DFT results

We ran rev-vdW-DF2 on silicon (Si) and found that its volume is 20 Å³ per atom. Measurements on it find a volume of 20.02 Å³/atom (diffraction).